| crystal | space group | system | lab value | method | remark | result |
|---|---|---|---|---|---|---|
| Ti₂BaO₅ | No. 5 | biaxially strained by -3.6% in the (100) plane | - | GGA-PBEsol | - | directionally averaged hole effective mass (harmonic mean) 2.036 m_e; elastic strain energy 27.59 meV atom⁻¹; half-trace of the in-plane stress tensor (compression negative) -10.51 GPa |
| PbSn | I-4m2 | - | - | GGA-PBEsol | - | electronic DOS in a window of about ±0.2 eV centered on the Fermi energy 0.529 states/eV per atom; Fermi-surface average of vF 12.50 10⁵ m/s |
| VTi₂HfO₈ | No. 3 | biaxially strained by +0.8% in the (010) plane | - | GGA-PBEsol | - | unit cell dimension a 4.647 angstrom; lattice parameter b 5.467 angstrom; length of lattice vector c 4.996 angstrom; crystallographic density Dx 5.931 g/cm^3; avg. NN distance rNN 1.883 angstrom; shortest Ti nearest-neighbour distance 1.865 angstrom |
| Ti₄Si₃Ge | No. 10 | biaxially strained by +1% in the (001) plane | - | GGA-PBE | - | largest Ge–ligand distance in the first coordination shell 3.048 angstrom; out-of-plane strain normal to (001) -0.931 % |
| CaBaAsI | No. 25 | - | - | PET-OMat-S (machine-learned potential) | - | volume per atom 48.9 A^3/atom |
| ZrHfSi₂O₈ | No. 21 | lattice fixed to that of HfZrTi₂O₈ | - | HSE | - | calculated min. direct gap 5.213 eV |
| TiHfSe₄ | No. 164 | - | - | rev-vdW-DF2 | - | electronic DOS in a window of about ±0.2 eV centered on the Fermi energy 0.215 states/eV per atom |
| Ca₄PBiO | No. 107 | biaxially strained by +0.5% in the (100) plane | - | GGA-PBE | - | elastic strain energy 0.392 meV atom⁻¹; half-trace of the in-plane stress tensor (compression negative) 0.503 GPa |
| GaSc₂N₃ | No. 164 | - | - | GGA-PBE | - | Voigt–Reuss–Hill shear modulus 103.7 GPa; Young's modulus E in the Hill approximation 265.2 GPa; second-order elastic constant C11 392.4 GPa; second-order elastic constant C12 123.2 GPa; second-order elastic constant C13 89.54 GPa |
| Ba₂OTe | No. 156 | at a pressure of 3 GPa | - | GGA-PBE | doubtful | mean clamped-ion dielectric constant 5.242 |
| In | No. 194 | - | - | WC | without LO-TO splitting | highest optical phonon frequency at Γ 118 cm⁻¹ |
| cubic CdRbF₃ | No. 221 | - | - | GGA-PBE | doubtful | directionally averaged hole effective mass (harmonic mean) 0.990 m_e |
| Cd₃Zn₂Mg₃Te₈ | No. 6 | - | - | PET-OMat-S (machine-learned potential) | - | bulk modulus B0 36 GPa |
| PtMo | No. 187 | - | - | GGA-PBEsol | - | volume per atom 15.0 A^3/atom |
| NbTaN₂ | No. 187 | - | - | GGA-PBEsol | - | volume per atom 10.6 A^3/atom |
| Cu2WS2Se2 | - | sheet, +1.6% biaxial strain in its plane | - | LDA | doubtful | CBM depth below vacuum 4.49 eV |
| Hf2TaSe6 | - | sheet, +3.2% biaxial strain in its plane | - | GGA-PBE | - | avg. NN distance rNN 2.664 angstrom; geometric thickness (center to center of the outermost atoms) 3.135 angstrom; shortest Se nearest-neighbour distance 2.635 angstrom; largest Se–ligand distance in the first coordination shell 2.718 angstrom |
| quartz (SiO₂) | No. 152 | biaxially strained by +0.75% in the (0001) plane | unstrained SiO2 (P3221): volume = 12.54 Å³/atom (diffraction) | non-SCC DFTB (tight binding) | - | volume per atom 12.5 A^3/atom |
| cubic perovskite RbZnF3 | Pm-3m | -1% biaxial strain in the (110) plane | - | GGA-PBEsol | - | static εr 8.0 |
| YTeI | - | 2D sheet, lattice fixed to that of BiTeI | - | HSE | - | calculated electronic band gap 2.84 eV |
| Gd₂S₂Se | No. 62 | - | - | PBE+U | - | magnetization M 0.00 μ_B/atom |
| NiSnPF | No. 123 | at a pressure of 12 GPa | - | HSE | doubtful: the cells may be in different spin or electronic states, so their differences needn't come from the stated change | magnetization M 0.25 μ_B/atom |
| V2O5 | I4/mmm | at 2.5 GPa | V2O5 (Pmmn) at ambient pressure: volume = 12.91 Å³/atom (diffraction) | GGA-PBE | - | volume per atom 15.3 A^3/atom |
| Ru₂SrBaO₆ | No. 123 | under uniaxial strain of -2% in the [110] direction | - | GGA-PBE | - | mean strain normal to the load axis 0.568 % |
| Pb₃Fe₂O₈ | No. 5 | - | - | r²SCAN | - | magnetization M 0.63 μ_B/atom |
| Zn₄CdSSe₄ | No. 160 | uniaxially strained by +1.5% along [0001], zero transverse strain | - | GGA-PBE | - | elastic strain energy 1.539 meV atom⁻¹; uniaxial stress σ (positive in tension) 1.548 GPa |
| Cd5HgTe6 | P3m1 | - | - | GGA-PBE | - | volume per atom 36.9 A^3/atom |
| Ti₂PbCaO₆ | No. 25 | under uniaxial strain of -0.75% in the [010] direction | - | LDA | doubtful: it includes the strain energy of another functional's geometry | elastic strain energy 0.189 meV atom⁻¹ |
| Al₃In₂B₃N₈ | No. 6 | - | - | r2SCANh | - | calculated electronic band gap 3.11 eV |
| SnGe₂C | No. 187 | - | - | GGA-PBE | - | volume per atom 20.1 A^3/atom |
| Pb₅Zn₃O₈ | No. 99 | - | - | MACE-MPA-0+D3(BJ) (machine-learned potential) | - | volume per atom 18.2 A^3/atom |
| K4Cd2CS2 | P4/mmm | at 1 GPa | - | PET-OMat-S (machine-learned potential) | - | volume per atom 26.8 A^3/atom |